Calculated properties

Compound; Symmetry; System; experiment; Method; Remark; Result
(101) tetragonal Al2 Si1 Te1 surface; I-42d, tetragonal; -; -; r²SCAN; may be polar; γ_surf 0.8 J m⁻²
orthorhombic B2 Fe6 Ge1; Immm, orthorhombic; -; -; r²SCAN; -; ΔE_f -0.1 eV per atom
rock-salt SnSe; Fm-3m; (311) surface; -; r²SCAN+rVV10; -; γ_surf 0.3 J m⁻²
orthorhombic C3 Ti1 V2; Immm, orthorhombic; -; -; r²SCAN+Gutzwiller; -; "DFT+Gutzwiller mass renormalization 1.08; Gutzwiller rms local moment √⟨m_z²⟩ at the most magnetic site 1.68 Bohr magnetons"
L12 Pt3In; Pm-3m, cubic; -; volume = 15.86 Å³/atom (diffraction); r²SCAN; -; cell volume per atom 16 A^3/atom
ZrSe3; P21/m; (001) surface; -; r²SCAN+rVV10; -; IP 5.6 eV
tetragonal B1 Co1 Er1; P4/nmm, tetragonal; -; -; r²SCAN; -; ΔE_f -0.5 eV per atom
(001) monoclinic O2 Ti5 surface; C2/c, monoclinic; -; -; r²SCAN; -; γ_surf 2.2 J m⁻²
Ba3Ru2O7; I4/mmm; -; -; r²SCAN; -; ΔE_f -2.2 eV per atom
(001) tetragonal Cu2 O5 S2 Sc2 Sr3 surface; I4/mmm, tetragonal; -; -; r²SCAN; -; IP 5.2 eV
Ca3Ni7B2; R-3m; (01-15) surface, no spin; -; r²SCAN; perhaps lowered by a distortion; γ_surf 1.4 J m⁻²
In2Ti2O7; C2/m; (110) surface; -; r²SCAN; -; γ_surf 1.1 J m⁻²